First-principles data

According to PBE+D3(BJ), a 2D slab of CdSnS3 in R3m (1-layer) (remark: doubtful) has a workfunction of 6.61 eV.
According to DFT-LDA, Y2Sc4AlInN8 in Fmmm has a CBM effective mass of 0.24 mₑ.
At the DFT-LDA level, Ge2SSe in Pm shows a volume per atom of 20.5 Å^3/atom.
At the GGA-PBEsol level, AlB2-type YB2 in P6/mmm shows a unit cell dimension a of 3.274 Å, a cell parameter along the c axis of 3.823 Å, a density of 5.172 g/cm³, a nearest-neighbor distance averaged over all atoms of 2.156 Å and an average distance from Y to its 12 nearest neighbors of 2.688 Å. When YB2 (P6/mmm) is measured, a = 3.29, c = 3.835 Å (AlB2 type) and the density is 5.07 g/cm³ (AlB2 type, calculated from lattice constants, X-ray density).
According to r²SCAN, Al_Zn (next to 1 S and 3 Se) in Zn2SSe in P3m1 (1 in every 18 substituted) (remark: doubtful) has a total spin moment ms of the cell of 0.498 μ_B and a maximum local spin moment of 0.024 μ_B.
According to DFT-LDA, the (11-20) facet of CsICl2 in R-3m (9.0 Å thick film) has a nearest-neighbor distance averaged over all atoms of 2.761 Å, a separation of the film's two opposite outermost atomic planes of 6.193 Å and a minimum atomic pair distance r_min of 2.527 Å.
According to GGA-PBEsol, neutral V_Sc in ScTaInC in P63mc (32-atom supercell at +0.8% equibiaxial strain parallel to (0001), pure elements as reservoirs) has a defect formation enthalpy ΔHf of 4.74 eV.
According to HSE03, Pb_Sc in zinc blende ScN (1 in every 16 substituted) has a calculated largest gap near EF of 1.958 eV, a calculated ε(lowest unoccupied) − ε(highest occupied) of 0.685 eV, a total spin moment ms of the cell of 1 μ_B and a maximum local spin moment of 0.162 μ_B. In experiments on undoped ScN (rock salt, Fm-3m), the band gap is 1.2 eV (ARPES).